Simulation summary

Compound & Symmetry & System & Functional & Remark & Result & lab value \\
\hline
rhombohedral NaScSe$_{2}$ & R$\bar{3}$m & - & AM05 & - & calculated smallest valence-to-conduction band gap at the same k-point 1.932 eV & - \\
rhombohedral Mo$_{2}$TiS$_{3}$Se$_{3}$ & R3 & same cell size and shape as Zr$_{2}$TiS$_{3}$Se$_{3}$ & r²SCAN+rVV10 & - & maximum site-projected spin moment 1.614 μ_B & - \\
rhombohedral ordered In$_{0.25}$Al$_{0.75}$P$_{0.75}$Sb$_{0.25}$ & R3m & - & r²SCAN+D4+SOC & - & atomic volume 23.6 Å^3/atom & - \\
tetragonal TiGaAl$_{2}$ & I4/mmm & - & PBEsol+DMFT & - & largest local d moment surviving at long times in the paramagnet 0.115 μ_B; largest equal-time local magnetic moment of any d shell 1.656 μ_B; m*/m$_{band}$ 1.129 & - \\
orthorhombic ordered TaGe$_{0.25}$Si$_{1.75}$ & Pmm2 & same cell size and shape as W$_{4}$GeSi$_{7}$ & DFT-r2SCAN & - & electron-phonon coupling parameter 0.265; electronic mean free path at T = 300 K 15.45 nm & - \\
B82-Zr2Al & P63/mmc & - & DFT-r2SCAN & - & density ρ 5.637 g cm⁻³; mean nearest-neighbor separation 2.875 Å; length of lattice vector a 4.899 Å; lattice constant c 5.936 Å; mean distance between the Zr site and its first-shell neighbors 3.114 Å & a = 4.894, c = 5.928 Å (hexagonal); Zr2Al (phase not stated): density 5.654 g/cm³ (X-ray density) \\
hexagonal barium monoaluminate (BaAl$_{2}$O$_{4}$) & P6$_{3}$22 & - & DFT-r2SCAN & - & length of lattice vector a 5.204 Å; lattice constant c 8.894 Å; density ρ 4.065 g cm⁻³; mean nearest-neighbor separation 1.910 Å; shortest Ba–X distance (X in the first shell) 2.886 Å; d$_{max}$ from Ba to its first coordination shell 3.004 Å & a = 5.224, c = 8.777 Å (diffraction); BaAl2O4 (P63): density 3.99 g/cm³ \\
rhombohedral La$_{2}$OCl & R$\bar{3}$m & - & MACE-MPA-0 (machine-learned potential) & - & bulk elastic modulus 73 GPa & - \\
cubic CaLaPdCu & F$\bar{4}$3m & - & DFT-PBEsol & without LO-TO splitting & highest Γ-point phonon frequency 182 cm^-1 & - \\
CsKClI & R3m & - & DFT-r2SCAN & - & length of lattice vector a 4.932 Å; lattice constant c 24.77 Å; density ρ 3.191 g cm⁻³; mean nearest-neighbor separation 3.395 Å; mean interatomic distance between chlorine and its 6 nearest neighbouring atoms 3.390 Å & - \\
LiFeSeS & I212121 & - & DFT-r2SCAN & not the ground state; doubtful & near-Fermi-level density of states (DOS, window half-width ≈ 0.2 eV) 0.670 states/eV per atom & - \\
trigonal NaPdO$_{6}$Br & P312 & - & DD-RSH-CAM & - & calculated band gap 4.63 eV & - \\
rhombohedral Y$_{2}$CrN & R$\bar{3}$m & - & HSE12s & - & near-Fermi-level density of states (DOS, window half-width ≈ 0.2 eV) 0.345 states/eV per atom; spin polarisation in the vicinity of the Fermi level 18.03 %; VRH shear modulus G 41.15 GPa; Hill Young's modulus E$_{H}$ 102.5 GPa; elastic stiffness coefficient c$_{11}$ 168.4 GPa; elastic stiffness coefficient c$_{12}$ 43.78 GPa & - \\
Ga3Al2As4Sb & R3m & - & MGGAC & - & calculated smallest valence-to-conduction band gap at the same k-point 1.134 eV & - \\
orthorhombic V$_{3}$Cu & Cmmm & pressure: 10 GPa & DFT (LDA) & - & atomic volume 11.6 Å^3/atom & - \\
monoclinic ordered Mg$_{0.25}$Cd$_{0.25}$Zn$_{0.5}$Te$_{0.25}$Se$_{0.75}$ & Cm & shear strain of +1.5% between the [010] and [001] directions & DFT-PBEsol & doubtful & ε$_{∞}$ (isotropic average) 7.124; polarization-averaged long-wavelength refractive index 2.669 & - \\